Calculations on NbVI6 (space group P-31m) with PBE0 (remark: doubtful) yield a theoretical widest band gap in the vicinity of the Fermi level of 1.714 eV and a theoretical HOMO-LUMO gap of 1.714 eV.

Calculations on a substitutional Au impurity at the Zr site in zirconium orthosilicate (space group I4_1/amd) (1 of 6 replaced) with revM11 (remark: doubtful: the run may have ended in a false, metastable or unconverged electronic or spin state) yield a theoretical widest band gap in the vicinity of the Fermi level of 4.140 eV, a theoretical HOMO-LUMO gap of 0.000 eV, a net μ_spin per cell of 0.500 μB and a largest atomic spin magnetic moment of 0.276 μB. Experimentally, undoped ZrSiO4 (I41/amd) has a band gap of 7.1 eV (estimate from synchrotron-excited luminescence spectra).